crystal  space group  system  theory  remark  result  lab value
Zn4S2SeTe  P4/mmm  -  r²SCAN  -  formation energy from the elements -0.44 eV atom⁻¹  -
Mg2Hg5STe6  Cm  -  GGA-PBEsol  doubtful: two programs disagree under PBEsol  atomic volume 32.7 Å^3/atom  -
Co2NiAl4  R-3m  -  HSE  -  formation energy from the elements -0.42 eV atom⁻¹  -
LaCu2Ga  R-3m  -  HSE  doubtful: it includes the strain energy of another functional's geometry  formation energy from the elements -0.37 eV atom⁻¹  -
CrGeAl2  I4/mmm  under an applied pressure of 10 GPa  GGA-PBEsol  -  ΔV/V_0 -7.459 %  -
AgCd2AlTe4  I-42m  -  MACE-MPA-0+D3(BJ) (machine-learned potential)  -  atomic volume 32.6 Å^3/atom  -
C16H14IN3S2  P1  under an applied pressure of 3 GPa  r2SCAN+D3(BJ)  -  m_e* 2.82 m0  -
Ge3SnSe2Te2  P4mm  ε_[110] = -0.8%, uniaxial  HSE  -  unit cell dimension a 4.158 Å; lattice constant c 12.05 Å; mass density 5.978 g/cm^3; nearest-neighbor distance averaged over all atoms 2.711 Å; minimum first-shell distance around Sn 2.942 Å; first-shell Sn bond distance (max.) 3.146 Å  -
ZnGa2S2TeSe  P1  -  rMS-RPBEl  -  direction-averaged hole mass m_h (harmonic mean) 0.390 m0; median optical transition energy 5.311 eV  -
YMn3Al3GaO12  R-3  spins 120° order  GGA-PBEsol  -  maximum spin magnetic moment on a single atom 3.131 μB; energy relative to the ferromagnetically initialized state -26.98 meV per Mn atom  -
stibnite Sb2S3  Pnma  +2.25% shear strain between [001] and [010]  r2SCAN+rVV10  -  calculated minimum direct energy gap 1.591 eV  unstrained Sb2S3 (Pnma): smallest direct gap = 1.72 eV (single crystal, optical absorption)
Ba2RuBiO6  Fm-3m  -  PBEsol+SOC  not the ground state  maximum spin magnetic moment on a single atom 1.934 μB; maximum absolute m_orb over all atomic sites 0.026 μB  -
TlGaSSe  P3m1  -  DFT-LDA  -  elastic stiffness c44 18.56 GPa; VRH Poisson's ratio 0.266  -
TiCo3B2  P6/mmm  -  HSE  -  density of states N(E) averaged over approximately E_F ± 0.2 eV 0.177 states/eV per atom; degree of spin polarisation around E_F 43.26 %; maximum spin magnetic moment on a single atom 0.475 μB  -
C6H5N3OS  P21  at 2 GPa  HSE06+D3(BJ)  -  calculated bandgap energy 3.44 eV  -
Mn2Fe3Zn4  P-3m1  under an applied pressure of 12 GPa  HSE  -  density of states N(E) averaged over approximately E_F ± 0.2 eV 0.383 states/eV per atom; degree of spin polarisation around E_F -34.94 %; maximum spin magnetic moment on a single atom 3.848 μB  -
KTe (dipotassium ditelluride)  Pbam  -  B3LYP  -  calculated bandgap energy 1.88 eV  -
FeNi6Ge  P4/mmm  -  SCAN  -  calculated bandgap energy 0.00 eV  -
C4H3FeO4P  Cc  -  r2SCAN+rVV10  -  atomic volume 13.1 Å^3/atom  volume = 14.06 Å³/atom (123 K, diffraction)
Rb3TaSeTe3  Cm  Cm-type order, 53% pairs of dissimilar atoms  HSE  -  mass density 4.347 g/cm^3; nearest-neighbor distance averaged over all atoms 2.867 Å  -
CaSiF6 (calcium hexafluorosilicate)  R-3  -  GGA-PBEsol  -  formation energy from the elements -3.49 eV atom⁻¹  CaSiF6 (tetragonal): formation enthalpy = -2824 kJ/mol (298.15 K)
LaAlSiO5  C2/c  -  r²SCAN  -  atomic volume 11.4 Å^3/atom  -
Bi3Se4  R-3m  uniaxially strained by +2% along [0001], zero transverse strain  GFN1-xTB (tight binding)  doubtful: it relaxed to a cell whose proportions differ from the given one's by over 8%  strain energy per atom 1.315 meV/atom; uniaxial tensile stress (negative in compression) 0.764 GPa  -
C9H5N  P-1  at 1.5 GPa  PBEsol+D3  doubtful  m_e* 1.76 m0  -